With DFT (r2SCAN), we obtain for lead nickel platinum oxide (PbNiPt2O6) (Cmmm, orthorhombic) a volume per atom of 12.1 A^3/atom.
With DFT (PBEsol), we obtain for delafossite CuAlO2 (R-3m) (-1% uniaxial strain along [0001]) a volume per atom of 10.0 A^3/atom. In the lab, unstrained CuAlO2 (R-3m) shows a volume of 10.04 Å³/atom (diffraction).
Calculations on intermetallic Rh2RuAl4 (R3m, rhombohedral) with PET-OMat-S (machine-learned potential) yield a volume per atom of 14.7 A^3/atom.
With PET-OMat-S (machine-learned potential), we obtain for intermetallic MnPt7 (R-3m, rhombohedral) a volume per atom of 15.4 A^3/atom.
With revTPSS, we obtain for intermetallic MgScAl6 (P4/mmm, tetragonal) (biaxially strained by -0.5% in the (001) plane) a volume per atom of 17.1 A^3/atom.
With DFT-LDA, we obtain for potassium indium bismuth hydride (KInBiH) (P3m1, trigonal) a volume per atom of 26.7 A^3/atom.
Calculations on CsRb2BiO4 (I-42m) with optB88-vdW yield a volume per atom of 24.8 A^3/atom.
With hybrid DFT (HSE06), we obtain for RbKCl2F12 (R-3) a volume per atom of 15.7 A^3/atom.